formula & space group & experiment & method & result \\
\hline
orthorhombic lithium magnesium nitride & - & - & r2SCAN+rVV10 & volume per atom 10.3 Å^3/atom \\
ThRuGa & P-62m & - & r2SCAN & shear modulus G 37 GPa; Young's modulus E 101 GPa \\
PmRhBi & Pnma, no. 62 & - & r2SCAN & ΔE$_{f}$ -0.83 eV atom⁻¹ \\
beryllium ferrite & C2, no. 5 & - & r2SCAN+U & maximum magnetic moment on an individual atom 3.92 μB; μ$_{0M}$ 0.00 T; energetic preference for ferromagnetism over the lowest-lying alternative ordering -58 meV per magnetic atom \\
SmNi3Sn2 & P6/mmm & - & PBE & volume per atom 18.1 Å^3/atom \\
iron(II) fluoride & Imma, no. 74 & FeF2 (rutile, P42/mnm): density 4.28 g/cm³ & r2SCAN+U & density 2.79 g/cm3; E$_{hull}$ (compound itself excluded from the hull) 173 meV atom⁻¹ \\
Ga4P5H3 & P1 & - & r2SCAN & density 3.44 g/cm3; cohesive energy E$_{c}$ 3.25 eV atom⁻¹ \\
Zn$_{2}$AlNbN$_{4}$ & I$\bar{4}$, no. 82 & - & r2SCANh & magnetization M 0.00 μB per atom \\
Fe$_{3}$O$_{2}$Br$_{5}$ & C2, no. 5 & - & r2SCAN+U+rVV10 & magnetization M 0.00 μB per atom \\
yttrium borate & R32, no. 155 & - & r2SCAN & density 4.11 g/cm3; E$_{hull}$ (compound itself excluded from the hull) 60 meV atom⁻¹; cohesive energy E$_{c}$ 7.08 eV atom⁻¹ \\
YbNi$_{4}$In & F$\bar{4}$3m, no. 216 & - & r2SCAN & bulk modulus 143 GPa \\
Ba$_{4}$Fe$_{3}$HfO$_{12}$ & R3m, no. 160 & - & r2SCAN & maximum magnetic moment on an individual atom 3.70 μB; μ$_{0M}$ 0.00 T; energetic preference for ferromagnetism over the lowest-lying alternative ordering -45 meV per magnetic atom \\
La2O(CN2)2 & C2/c & - & r2SCAN & density 4.96 g/cm3; E$_{hull}$ (compound itself excluded from the hull) -2 meV atom⁻¹; cohesive energy E$_{c}$ 6.48 eV atom⁻¹ \\
Ba$_{2}$Hf$_{3}$O$_{8}$ & I$\bar{4}$m2, no. 119 & - & r2SCANh & magnetization M 0.00 μB per atom \\
MnSeI & Pmmn, no. 59 & - & r2SCAN & maximum magnetic moment on an individual atom 3.98 μB; μ$_{0M}$ 0.52 T; abs(P(E$_{F}$)) 100 %; energetic preference for ferromagnetism over the lowest-lying alternative ordering 6 meV per magnetic atom \\
AgNiCl$_{4}$ & P2/m, no. 10 & - & r2SCAN+U & volume per atom 22.9 Å^3/atom \\
ScMgB & P63/mmc & - & r2SCAN & volume per atom 16.7 Å^3/atom \\
Zn$_{2}$(NH$_{2}$)F$_{3}$ & C2, no. 5 & - & HSE06 & calculated E$_{g}$ (direct) 5.28 eV \\
Ba$_{2}$SiP$_{4}$ & I$\bar{4}$2d, no. 122 & - & LAK & volume per atom 26.8 Å^3/atom \\
BaErAgSe3 & Cmcm & - & r2SCAN & ΔE$_{f}$ -1.79 eV atom⁻¹ \\
Ca$_{2}$Zr$_{3}$O$_{8}$ & R$\bar{3}$m, no. 166 & - & HSE06 & calculated band gap 5.40 eV \\
pyrochlore yttrium ruthenate & - & - & HSE06 & calculated band gap 1.58 eV \\
CsZnH$_{3}$ & P6$_{3}$/mmc, no. 194 & - & r2SCAN & density 3.45 g/cm3; E$_{hull}$ (compound itself excluded from the hull) 84 meV atom⁻¹; cohesive energy E$_{c}$ 1.99 eV atom⁻¹ \\
Lu2MgS4 & Pnma & Lu2MgS4 (Fd-3m): volume 23.44 Å³/atom (diffraction) & HSE06 & volume per atom 23.6 Å^3/atom \\